Simulation summary

TaNbPdNi in P4mm, tetragonal was studied in DFT (r2SCAN), where its calculated band gap equals 0.00 eV.

ordered Nb0.75Ta0.25 in Fm-3m, cubic was studied in DFT (LDA), where its calculated band gap equals 0.00 eV.

Within DFT (r2SCAN), rock-salt ScS in Fm-3m is found to have a density of states within about 0.2 eV of the Fermi level of 0.515 states/eV per atom and a mean Fermi velocity of 7.509 10⁵ m/s.

Within SevenNet-l3i5 (machine-learned potential), Cd4Pd2GaAl in P-6m2, hexagonal is found to have a formation energy of -0.32 eV per atom.

Within hybrid DFT (HSE06), CoBr3 in C2/m, monoclinic is found to have a calculated smallest direct gap of 2.625 eV.

delafossite AgAlO2 in R-3m, rhombohedral was studied in r²SCAN+D3(BJ), where its volume equals 10.9 Å³ per atom. Experimentally, AgAlO2 (P63/mmc) has a volume of 11.09 Å³/atom (diffraction).

Within EV93, Sc4Se3STe2 in C2, monoclinic ((010) biaxial strain, ε = +2%) (remark: doubtful) is found to have a mean electronic relative permittivity of 9.757 and a long-wavelength refractive index (mean over directions) of 3.124.

Rh2AgGe in P4/mmm, tetragonal was studied in DFT (r2SCAN), where its formation energy equals -0.07 eV per atom.

Within DFT (PBEsol), Ga2AlBSb4 in P3m1, trigonal is found to have an elastic Debye temperature of 281.7 K.

Pb2Cd2S3Te in Cm, monoclinic (under uniaxial strain of +0.8% in the [010] direction) was studied in PBE0, where its calculated smallest direct gap equals 2.389 eV.

ordered Ga0.2Sc0.8N in I-4, tetragonal was studied in DFT (PBEsol), where its elastic constant C33 equals 182.1 GPa, its elastic constant C44 equals 70.49 GPa, its highest zone-centre vibration of the computed cell equals 599.9 cm⁻¹, its Poisson's ratio (Hill average) equals 0.365, its longitudinal speed of sound in a polycrystal equals 7.406 km/s and its transverse speed of sound in a polycrystal equals 3.411 km/s.

Within DFT (r2SCAN), CsGaSe2 in C2, monoclinic is found to have a calculated smallest direct gap of 3.017 eV.

Within r²SCAN+D3(BJ)-ATM, LuGaTe3 in Cmc21, orthorhombic is found to have a formation energy of -0.95 eV per atom.

Within hybrid DFT (HSE06), TaZr2Mo5 in I4/mmm, tetragonal is found to have a density of states within about 0.2 eV of the Fermi level of 0.711 states/eV per atom.

Within DFT (r2SCAN), cristobalite-type PNO in I212121, orthorhombic is found to have a volume of 12.4 Å³ per atom.

Sn2Se3 in R-3m was studied in DFT (LDA), where its bulk modulus equals 45 GPa.

Zr2GaSb3 in P-4m2, tetragonal ([100], [001] shear strain component = +3.6%) was studied in hybrid DFT (HSE06), where its density of states within about 0.2 eV of the Fermi level equals 0.292 states/eV per atom, its energy relative to the unstrained cell equals 6.328 meV/atom and its shear stress equals 2.500 GPa.

RuRhZnSn in F-43m, cubic was studied in hybrid DFT (HSE06), where its volume equals 14.8 Å³ per atom.

HgTlAs3O6 in R3, rhombohedral was studied in DFT (PBEsol), where its elastic constant C13 equals 15.39 GPa, its elastic constant C33 equals 63.99 GPa, its elastic constant C44 equals 9.28 GPa, its Poisson's ratio (Hill average) equals 0.327, its longitudinal speed of sound in a polycrystal equals 2.708 km/s and its transverse speed of sound in a polycrystal equals 1.374 km/s.

Rb2Pd3Se4 in Fmmm, orthorhombic (using the Cs2Pd3Se4 cell parameters) was studied in SevenNet-l3i5 (machine-learned potential) (remark: without LO-TO splitting), where its highest zone-center phonon frequency equals 207 cm⁻¹.

Within PET-OMat-S (machine-learned potential), TiNbSi2As2 in P4mm, tetragonal is found to have a formation energy of -0.61 eV per atom.

Within r²SCAN+D3(BJ)-ATM, LuTaN2O in Pmc21, orthorhombic is found to have a mean electronic relative permittivity of 7.715 and a long-wavelength refractive index (mean over directions) of 2.777.

Within DFT (r2SCAN), Mg2PbSiSb4 in I-4, tetragonal ((001) biaxial strain, ε = +0.8%) is found to have a strain normal to the (001) plane of -0.991 %.

Within hybrid DFT (HSE06), HgZnSeS in Cc, monoclinic (under uniaxial strain of -1.2% in the [010] direction) is found to have a lowest optical phonon at the zone centre (negative if imaginary) of 36.42 cm⁻¹.